First-principles data

## CrVBi2 (P-3m1)
DFT-PBEsol results
density of states within about 0.2 eV of the Fermi level: 0.920 states/eV per atom
spin polarisation near the Fermi level: 57.18 %
largest spin moment on one atom: 2.981 μB

## L12 Cu3Zn
r2SCAN+rVV10 results
remark: doubtful
density of states within about 0.2 eV of the Fermi level: 0.267 states/eV per atom

## Ge4SnC3 (#156)
GFN1-xTB (tight binding) results
density of states within about 0.2 eV of the Fermi level: 0.132 states/eV per atom
shear modulus (Hill average): 43.78 GPa
Young's modulus (Hill average): 115.7 GPa
elastic constant C11: 161.7 GPa
elastic constant C12: 71.04 GPa
elastic constant C13: 68.45 GPa

## HfZrN2 (#187), +2.4% axial strain in the [0001] direction
DFT-PBE results
density of states within about 0.2 eV of the Fermi level: 0.316 states/eV per atom
energy relative to the unstrained cell: 10.12 meV/atom
uniaxial stress, positive in tension: 11.35 GPa

## NiAuSn8 (C222)
optB88-vdW results
density of states within about 0.2 eV of the Fermi level: 0.381 states/eV per atom

## alpha-Ta2C (P-3m1), -1.5% biaxial strain in the (0001) plane
revPBE results
remark: doubtful: the k-mesh, or the interpolation on it, may be too coarse
density of states within about 0.2 eV of the Fermi level: 0.230 states/eV per atom
mean Fermi velocity: 4.081 10⁵ m/s

## WCoSi4 (#123)
LAK results
density of states within about 0.2 eV of the Fermi level: 0.244 states/eV per atom

## CuGaO2 (P4mm)
LDA (VWN) results
density of states within about 0.2 eV of the Fermi level: 0.343 states/eV per atom
mean Fermi velocity: 5.354 10⁵ m/s

## TiWNb3Ru5 (#6)
DFT-PBE results
density of states within about 0.2 eV of the Fermi level: 0.661 states/eV per atom

## PbIn2S2Te2 (R3m)
DFT (LDA) results
density of states within about 0.2 eV of the Fermi level: 0.606 states/eV per atom

## NbZrO4 (P4/mmm), +1.2% uniaxial strain along [110]
TPSS results
density of states within about 0.2 eV of the Fermi level: 0.725 states/eV per atom

## NbN (#225), in the ZrN lattice
DFT-r2SCAN results
density of states within about 0.2 eV of the Fermi level: 0.517 states/eV per atom

## Ti2AgIn (#99), +2% axial strain in the [100] direction
r2SCAN+rVV10 results
density of states within about 0.2 eV of the Fermi level: 0.802 states/eV per atom
mean Fermi velocity: 3.130 10⁵ m/s

## Mo2N (R-3m)
DFT-PBEsol results
density of states within about 0.2 eV of the Fermi level: 0.577 states/eV per atom
mean Fermi velocity: 4.018 10⁵ m/s

## LiPt7 (#225)
DFT-r2SCAN results
density of states within about 0.2 eV of the Fermi level: 1.065 states/eV per atom

## Ti2MoN3 (#164)
DFT-PBEsol results
density of states within about 0.2 eV of the Fermi level: 0.507 states/eV per atom

## Y4BiAsO4 (#12)
DFT-PBEsol results
density of states within about 0.2 eV of the Fermi level: 0.133 states/eV per atom

## TiNbRu4NiAl3 (#38)
DFT-PBE results
density of states within about 0.2 eV of the Fermi level: 0.414 states/eV per atom

## β-Co
DFT-PBEsol results
density of states within about 0.2 eV of the Fermi level: 1.144 states/eV per atom
mean Fermi velocity: 3.774 10⁵ m/s
spin polarisation near the Fermi level: -73.95 %
shear modulus (Hill average): 111.6 GPa
Young's modulus (Hill average): 288.1 GPa
elastic constant C11: 318.0 GPa
experiment: Young's modulus = 199.7 GPa (β (fcc), 298 K), C11 = 225 GPa (298 K); Co (P63/mmc): shear modulus = 80 GPa (298 K)

## Cr3Si (#223)
SCAN results
density of states within about 0.2 eV of the Fermi level: 0.636 states/eV per atom

## GaBi (#221)
DFT-PBEsol results
density of states within about 0.2 eV of the Fermi level: 0.545 states/eV per atom

## TaMo (#65), strained +3.6% in shear between [100] and [010]
DFT-PBE results
density of states within about 0.2 eV of the Fermi level: 0.718 states/eV per atom
mean Fermi velocity: 6.548 10⁵ m/s
energy relative to the unstrained cell: 3.344 meV/atom
shear stress: 1.907 GPa

## α-Ti
DFT (LDA) results
density of states within about 0.2 eV of the Fermi level: 1.049 states/eV per atom

## ZrSi3C2Ge2 (#156)
rev-vdW-DF2 results
density of states within about 0.2 eV of the Fermi level: 0.302 states/eV per atom